r2SCAN gives C4 Ti2 V3 (No. 12) a room-temperature resistivity of 39 μΩ·cm. PBEsol+SOC predicts that B2 Rh6 Sn5 (No. 189) has a room-temperature resistivity of 21 μΩ·cm. PBEsol+SOC predicts that Hf3N (P6322) has a room-temperature resistivity of 59 μΩ·cm. PBEsol predicts that platinum manganese (No. 123) has a room-temperature resistivity of 11 μΩ·cm. As measured, it has a resistivity of 21 μΩ cm (polycrystal, 300 K). PBEsol gives Co4 Ga1 (No. 87) a room-temperature resistivity of 8 μΩ·cm. PBEsol gives Co2Al3 (I4/mmm) a room-temperature resistivity of 22 μΩ·cm. r2SCAN predicts that Al3 V4 (No. 139) has a room-temperature resistivity of 20 μΩ·cm. PBEsol+SOC predicts that C1 Ga1 Hf2 (No. 194) has a room-temperature resistivity of 18 μΩ·cm. r2SCAN gives Ba1 Ni1 Zn2 (No. 63) a room-temperature resistivity of 30 μΩ·cm. r2SCAN gives Co1 Ga1 Th1 (No. 189) a room-temperature resistivity of 57 μΩ·cm. r2SCAN predicts that V (Im-3m) has a room-temperature resistivity of 28 μΩ·cm. In experiments on V (Im-3m), the resistivity is 20 μΩ cm (293 K). r2SCAN gives SrAuAl6 (P4/mmm) a room-temperature resistivity of 15 μΩ·cm. r2SCAN predicts that Pd3 Ti2 (No. 63) has a room-temperature resistivity of 49 μΩ·cm. r2SCAN gives P2 Sc3 Te1 (No. 194) a room-temperature resistivity of 19 μΩ·cm. r2SCAN predicts that Er1 Ga1 Ni1 (No. 62) has a room-temperature resistivity of 44 μΩ·cm. r2SCAN predicts that SrAg2InGa (Imm2) has a room-temperature resistivity of 19 μΩ·cm.